* orthorhombic Mn2SeSO8 in Amm2, under biaxial strain of -1% in the (001) plane: PBE atomic volume 13 Å³/atom
* trigonal Sn2S3Se in P3m1: PBE+D3(BJ) mean density of states in a window of roughly ±0.2 eV centred on E_F 0.357 states/eV per atom
* tetragonal IrAl2 in P4/mmm, uniaxially strained by +1.5% along [110]: PBEsol atomic volume 17 Å³/atom
* orthorhombic BaSrRu2O6 in Imm2: PBEsol atomic volume 12 Å³/atom
* rhombohedral HfZr2NbO8 in R-3m: PBEsol formation energy from the elements -3.3 eV atom⁻¹
* cubic BaZrO3 in Pm-3m, +3% biaxial strain in the (001) plane, other dimensions held: HSE06 calculated minimum direct band gap 4.658 eV; vs observed: unstrained BaZrO3 (cubic perovskite, Pm-3m): smallest direct gap 4.89 eV (UV-visible transmittance)
* cubic InB3P4 in P-43m: GFN1-xTB (tight binding) lowest zone-center optical phonon frequency (negative if imaginary) 14.85 cm-1
* hexagonal ZnSnN2 in P-6m2: LDA D(E_F) 0.299 states/eV per atom
* orthorhombic HAuO2 in Pmn21, P = 10 GPa: PET-OMAD-S (machine-learned potential) atomic volume 9 Å³/atom
* hexagonal YPtGa in P-62m: PBEsol atomic volume 19 Å³/atom
* tetragonal Cu2GaVSe4 in I-4: PBEsol highest spin moment of any atom 1.844 μ_B
* WGeSi in Pm, -1% biaxial strain in the (001) plane: PBE longest Ge bond length in the first coordination shell 2.752 Å, strain perpendicular to the (001) plane 0.388 %
* trigonal PbSiGe2 in P3m1: PET-MAD-S 1.6 (machine-learned potential) atomic volume 26 Å³/atom
* wurtzite AlN in P63mc, uniaxially strained by +1.6% along [11-20]: PBE atomic volume 11 Å³/atom; vs observed: unstrained AlN (P63mc): volume 10.43 Å³/atom (diffraction)
* CoNiAs2 in P-3m1, -1.6% uniaxial strain along [11-20]: PET-MAD-S 1.6 (machine-learned potential) (remark: without LO-TO splitting) highest optical phonon frequency at Γ 306 cm-1
* monoclinic Zr3CN2 in C2/m, uniaxially strained by +3% along [100]: SevenNet-l3i5 (machine-learned potential) atomic volume 13 Å³/atom